First-principles data

* hexagonal diamond Si (P6$_3$/mmc), -0.75% biaxial strain in the (0001) plane: DFT-PBEsol average volume per atom 20 A^3/atom [measured: unstrained Si (Fd-3m): volume 20.02 Å³/atom (300 K, diffraction)]
* Sn2VSe6, sheet, +0.75% biaxial strain in its plane: DFT (LDA) E$_{vac}$ − E$_F$ 5.8 eV
* SnNbBa$_2$O$_6$ (P4/mmm), -2.25% biaxial strain in the (001) plane, other dimensions held: DFT-PBEsol (remark: doubtful) shortest center-to-vertex distance in the O coordination polyhedron 2.022 Å, distance from O to its farthest first-shell neighbor 2.137 Å
* ordered Mg$_{0.25}$Cd$_{0.125}$Zn$_{0.625}$Se (R3m), -2% biaxial strain in the (0001) plane: DFT-PBE electron band mass 0.11 m_e